First-principles data

La2MgO4 [I4/mmm, #139] by PBE+D3(BJ) => calculated bandgap 2.43 eV
AlAsO4 [I-4, #82] by r2SCAN0 => calculated bandgap 7.53 eV
Sb2S3 [R-3m] by LDA => calculated bandgap 0.30 eV [observed: Sb2S3 (orthorhombic, Pnma): band gap = 1.72 eV (298 K, direct)]
ordered GaTe0.25Se0.5S0.25 [P2/m, #10], 2D sheet, 1 ML by PBE0@PBE => calculated bandgap 2.92 eV
vacancy-ordered double perovskite HfCs2Cl6 by PBE => calculated bandgap 4.21 eV [observed: optical gap = 5.6 eV (powder, photoluminescence excitation maximum of the intrinsic 375 nm emission)]
SnS2 [P42/nmc, #137] by PBE+D3(BJ) => calculated bandgap 0.87 eV [observed: SnS2 (P-3m1): band gap = 2.1 eV (n-type)]
V2Mn [P-3m1], (0001) surface, 7.8 Å film by LDA (remark: doubtful) => calculated bandgap 0.00 eV
GaP by HSE06 => calculated bandgap 2.34 eV [observed: band gap = 2.2 eV (surface-barrier photoresponse)]